DFT results

1. orthorhombic CaMgAu2Zn [No. 22]: HSE06 mean atomic volume 21.4 A^3/atom
2. γ-TiAl [P4/mmm], -1% uniaxial strain along [001]: r²SCAN+rVV10 mean atomic volume 15.9 A^3/atom
3. rhombohedral Rb2SnTeO6 [No. 146]: SevenNet-l3i5 (machine-learned potential) mean atomic volume 17.6 A^3/atom
4. tetragonal strontium hafnate [No. 140], +0.75% (110) biaxial strain: PET-OMat-S (machine-learned potential) mean atomic volume 14.0 A^3/atom
5. cubic NiSn2 [No. 225]: HISS mean atomic volume 19.6 A^3/atom
6. trigonal W2CrSe4Te2 [No. 156], uniaxial strain ε = -3.6% along [0001]: rVV10 (remark: not the ground state; doubtful) mean atomic volume 22.4 A^3/atom
7. rhombohedral Na5Sn2 [No. 166]: LDA mean atomic volume 25.5 A^3/atom
8. SrPbSn2O6 [R3], +0.8% uniaxial strain along [0001]: r2SCAN mean atomic volume 15.2 A^3/atom
9. orthorhombic Ba2Ni3Ga [No. 25]: PET-OMat-S (machine-learned potential) mean atomic volume 23.8 A^3/atom
10. triclinic GaPS2TeSe [No. 1]: PBEsol mean atomic volume 25.4 A^3/atom
11. orthorhombic MgHfAg4 [No. 65]: PBEsol mean atomic volume 17.5 A^3/atom
12. hexagonal lanthanum fluorosulfide [No. 187]: r2SCAN mean atomic volume 19.9 A^3/atom; vs expt.: LaSF (P4/nmm): volume 19.09 Å³/atom (diffraction)
13. HfRhNiZn [I-4m2]: HSE06 mean atomic volume 14.5 A^3/atom
14. cubic Cs2NaInH6 [No. 225], pressure: 3 GPa: r²SCAN+D3(BJ)-ATM mean atomic volume 15.4 A^3/atom
15. In3Ga2Al2Sb7 [R3m]: LDA mean atomic volume 30.8 A^3/atom
16. tetragonal Al2CTe [No. 122]: WC mean atomic volume 18.5 A^3/atom
17. monoclinic TiAsTe [No. 12]: HSE06 mean atomic volume 19.7 A^3/atom; vs expt.: TiAsTe (Immm): volume 20.00 Å³/atom (153 K, diffraction)
18. rhombohedral NiSnF6 [No. 148], uniaxial strain ε = -3% along [0001]: vdW-DF-C09 (remark: doubtful: it relaxed to a cell whose proportions differ from the given one's by over 8%) mean atomic volume 11.9 A^3/atom; vs expt.: unstrained NiSnF6 (R-3): volume 13.18 Å³/atom (diffraction)
19. Mg2TiSn [P4/mmm]: rSCAN mean atomic volume 19.7 A^3/atom
20. Mo2SSe2Te [Pm], -2% biaxial strain in the (001) plane: rVV10 mean atomic volume 21.4 A^3/atom
21. orthorhombic AuSnSb2 [No. 65], pressure: 1 GPa: r2SCAN mean atomic volume 25.4 A^3/atom
22. trigonal CaMg2Al6C6 [No. 162]: r2SCAN mean atomic volume 12.0 A^3/atom
23. Ta2NbIn [P4/mmm]: MACE-MPA-0 (machine-learned potential) mean atomic volume 18.9 A^3/atom
24. cinnabar (mercury sulfide) [No. 154]: rev-vdW-DF2 mean atomic volume 24.3 A^3/atom; vs expt.: volume 23.55 Å³/atom (diffraction)
25. triclinic MgCd5S4Te2 [No. 1]: HSE06 mean atomic volume 28.0 A^3/atom
26. tetragonal Ga3P2As [No. 119], -3% (001) biaxial strain: r2SCAN mean atomic volume 20.3 A^3/atom
27. trigonal ordered PbGe0.5Sn0.5 [No. 156]: AM05 mean atomic volume 35.2 A^3/atom
28. Ga3PAs2 [P3m1]: GAM mean atomic volume 23.4 A^3/atom
29. hexagonal LuSeH [No. 187]: PBEsol mean atomic volume 14.9 A^3/atom
30. orthorhombic ordered Sc2In0.5Ga0.5 [No. 38]: PET-MAD-S 1.6 (machine-learned potential) mean atomic volume 21.7 A^3/atom
31. rhombohedral Al4C3 [R-3m], -1.2% uniaxial strain along [11-20]: PBEsol mean atomic volume 11.4 A^3/atom; vs expt.: unstrained Al4C3 (R-3m): volume 11.42 Å³/atom (diffraction)
32. tetragonal MgLiCuSnS4 [No. 82]: rev-vdW-DF2 mean atomic volume 21.9 A^3/atom